Simulation summary

Calculations on B$_6$N$_5$P (space group Cm) (-2% biaxial strain in the (010) plane) with MACE-MPA-0 (machine-learned potential) yield a strain energy of 11.68 meV per atom and an average in-plane normal stress (+ tensile, − compressive) of -13.71 GPa.

Calculations on Ba$_2$TiRuO$_6$ (space group Pmm2) with PBE yield a density of states within about 0.2 eV of the Fermi energy of 0.368 states/eV per atom, a spin polarization ratio near the Fermi energy of 16.05 % and a largest on-site spin moment of 0.306 Bohr magnetons.

Calculations on TaCoW$_2$ (space group F$\bar{4}$3m) with LDA (remark: not the ground state; doubtful: it includes the strain energy of another functional's geometry) yield a ΔH$_f$ of 0.08 eV per atom.

With PBEsol, we obtain for Hf3ZrO8 (space group P1) an a of 5.091 angstrom, a cell parameter along the b axis of 5.172 angstrom, a cell length c of 5.258 angstrom, a ρ of 9.183 g cm⁻³, a mean NN distance of 2.070 angstrom and a shortest Zr–neighbor distance in the first coordination shell of 2.049 angstrom.

Calculations on CsSr$_2$AsI$_2$ (space group P$\bar{6}$m2) with PET-MAD-S 1.6 (machine-learned potential) (remark: without LO-TO splitting) yield a highest phonon wavenumber at q = 0 (without LO–TO splitting) of 166 cm^-1.

With HSE03, we obtain for SbTaCl8 (space group P2) a theoretical band gap E$_g$ of 2.59 eV.

With MACE-MPA-0 (machine-learned potential), we obtain for disilver selenide (space group Pn$\bar{3}$m) (at 1.5 GPa) a volume of 30.2 A^3/atom. Experiment gives Ag2Se (P212121) at ambient pressure a volume of 19.86 Å³/atom (290 K, diffraction).

With r2SCAN, we obtain for Rb4Pd3Ni3S8 (space group C2) (+2% biaxial strain in the (001) plane, other dimensions held) a mean NN distance of 2.530 angstrom, a shortest Pd–neighbor distance in the first coordination shell of 2.349 angstrom and a distance from palladium to the furthest atom in its first coordination sphere of 2.374 angstrom.

Calculations on NiAl$_5$ (space group C2/m) (-3% uniaxial strain along [100]) with EAM (force field) yield a strain energy of 5.189 meV per atom and an applied uniaxial stress (σ > 0 for tension) of -3.696 GPa.

Calculations on GeSi2 (space group P3m1) (-2.4% biaxial strain in the (11-20) plane) with LDA yield a strain energy of 15.31 meV per atom and an average in-plane normal stress (+ tensile, − compressive) of -5.117 GPa.

Calculations on PbSnH$_8$ (space group Amm2) with LDA (remark: doubtful: it relaxed to a cell whose proportions differ from the given one's by over 8%) yield a ΔH$_f$ of 0.08 eV per atom.

With HSE03, we obtain for a sheet of MoS3 an ionization potential of 7.06 eV.

With rSCAN, we obtain for Nb$_7$NiSi$_8$ (space group Pm) a theoretical band gap E$_g$ of 0.00 eV.

With r2SCAN, we obtain for body-centered cubic nickel a density of states within about 0.2 eV of the Fermi energy of 1.640 states/eV per atom and an average Fermi velocity of 3.275 10⁵ m/s.

With PBEsol, we obtain for Co$_3$Ni$_2$Si$_{10}$ (space group C2/m) a volume of 12.6 A^3/atom.

Calculations on zinc silicon nitride (space group R3m) (+0.8% biaxial strain in the (0001) plane) with PET-OMAD-S (machine-learned potential) yield a lowest zone-centre optic mode frequency (negative when imaginary) of 177.2 cm^-1.

With r2SCAN, we obtain for gallium monophosphide (space group P6$_3$mc) (on the lattice of GaAs) a theoretical smallest direct gap of 1.344 eV. Experiment gives GaP (P63mc) a band gap of 2.19 eV (nanostructure, film, 10 K, photoluminescence excitation).

With GFN1-xTB (tight binding), we obtain for Co$_4$NiSi$_{10}$ (space group R$\bar{3}$m) (+0.8% biaxial strain in the (10-10) plane) a volume of 14.0 A^3/atom.

Calculations on Ba$_3$ZrTi$_2$O$_9$ (space group Amm2) (-2% uniaxial strain along [100]) with PET-MAD-S 1.6 (machine-learned potential) yield a strain energy of 4.063 meV per atom and an applied uniaxial stress (σ > 0 for tension) of -4.657 GPa.

With rSCAN, we obtain for ordered Hf$_{0.5}$Ti$_{0.5}$N (space group P$\bar{6}$m2) a volume of 10.5 A^3/atom.

Calculations on alpha-HFeO$_2$ (+1.5% biaxial strain in the (001) plane) with CHGNet 0.3.0 (machine-learned potential) (remark: not the ground state) yield a strain energy of 2.325 meV per atom and an average in-plane normal stress (+ tensile, − compressive) of 2.663 GPa.

Calculations on LiAgCl$_2$ (space group P3m1) with PBE yield a ρ of 3.175 g cm⁻³, a mean NN distance of 2.442 angstrom, an a of 4.076 angstrom, a cell length c of 6.750 angstrom and a mean Ag-site bond distance (CN = 4) of 2.598 angstrom.

Calculations on HfWO4 (space group Cmmm) with PBEsol yield a density of states within about 0.2 eV of the Fermi energy of 0.708 states/eV per atom.

With LDA, we obtain for chalcopyrite CuGaSe2 (space group I-42d) (at 4 GPa) a theoretical smallest direct gap of 0.179 eV. Measurements on CuGaSe2 (chalcopyrite, I-42d) at ambient pressure find a band gap of 1.68 eV.

Calculations on BaPb$_2$Sn$_3$O$_9$ (space group P4/mmm) with SCAN (remark: doubtful: it includes the strain energy of another functional's geometry) yield a ΔH$_f$ of -1.85 eV per atom.

With PBEsol, we obtain for ordered In$_{0.5}$Al$_{0.5}$Sb (space group R3m) (+1.5% biaxial strain in the (0001) plane, other dimensions held) (remark: without LO-TO splitting) a highest phonon wavenumber at q = 0 (without LO–TO splitting) of 300 cm^-1.

With LDA, we obtain for Hf$_2$ZrNb$_3$N$_6$ (space group P3m1) an a of 3.132 angstrom, a cell length c of 15.26 angstrom, a ρ of 10.39 g cm⁻³, a mean NN distance of 2.200 angstrom, a shortest Hf–neighbor distance in the first coordination shell of 2.199 angstrom and a distance from hafnium to the furthest atom in its first coordination sphere of 2.216 angstrom.

Calculations on Na$_2$ZnBr$_4$ (space group Pnma) (+1.6% biaxial strain in the (001) plane, other dimensions held) with PBEsol yield a m$_e$* of 0.35 m₀.

Calculations on Ga$_3$As$_2$Sb (space group P3m1) with r2SCAN yield a lowest zone-centre optic mode frequency (negative when imaginary) of 48.54 cm^-1.

Calculations on hafnium oxysulfide (space group P$\bar{4}$m2) with PBE+D3(BJ) yield a theoretical band gap E$_g$ of 1.73 eV.

With GLLB-SC, we obtain for β-GaAlO$_3$ (+2.4% biaxial strain in the (010) plane) a theoretical smallest direct gap of 5.277 eV. In the lab, GaAlO3 (alloy, R-3c) shows a band gap of 6.45 eV (film, XPS energy-loss onset).

With PBE+U, we obtain for La2FeCoO6 (space group P-1) (+4.5% uniaxial strain along [100]) a largest on-site spin moment of 4.081 Bohr magnetons.